vdW-DF gives the (101̄0) surface of hexagonal Al₃NiY₃Ge₂ in P6̄2m, hexagonal (t_film = 17.9 Å) a calculated energy gap of 0.00 eV. r2SCAN50 predicts that monoclinic LiNa₄SbO₅ in Cm, monoclinic has a calculated energy gap of 6.78 eV. HISS gives a two-dimensional (2D) nanosheet of monoclinic Sn₄MoS₁₀ in C2/m, monoclinic (2L) (remark: doubtful) a calculated energy gap of 0.96 eV. HSE12s gives monoclinic NiPS in P2₁/c, monoclinic a calculated energy gap of 0.00 eV. r2SCAN+SOC gives the (100) surface of orthorhombic AuPd₅ in Cmmm, orthorhombic (t_film = 7.8 Å) a calculated energy gap of 0.00 eV. HSE06 hybrid DFT predicts that monoclinic Mn₄Sc₄Si₃Ge in Pm, monoclinic has a calculated energy gap of 0.00 eV. DFT (PBEsol) predicts that the (110) surface of monoclinic Ag₂W₃ in C2/m, monoclinic (t_film = 8.4 Å) has a calculated energy gap of 0.00 eV. HISS gives the (10-10) surface of TiNi3Zn2 in P-3m1 (3.5 Å film) a calculated energy gap of 0.00 eV. TPSSh gives cubic SrBaGe in F4̄3m, cubic a calculated energy gap of 0.50 eV. r2SCAN+rVV10 predicts that wolframite-type MgMoO4 in P2/c has a calculated energy gap of 2.90 eV. As measured, MgMoO4 (C2/m) has a band gap of 4.97 eV (single crystal, optical absorption edge). TASK predicts that rhombohedral Sc₂Se₃ in R3̄m, rhombohedral has a calculated energy gap of 2.14 eV. In experiments on Sc2Se3 (Fddd), the band gap is 2.13 eV. HISS predicts that tetragonal CuRuSr₂O₆ in I4/m, tetragonal has a calculated energy gap of 0.00 eV.